Computed values

| crystal | space group | experimental value | method | remark | atomic volume [Å³/atom] |
|---|---|---|---|---|---|
| InAl3P4 | Amm2 | - | r2SCAN | - | 21.7 |
| CoCu2O2S2Sr2 | I4/mmm, no. 139 | volume = 15.68 Å³/atom (diffraction) | MACE-MPA-0 (machine-learned potential) | doubtful: it relaxed to a cell whose proportions differ from the given one's by over 8% | 16.0 |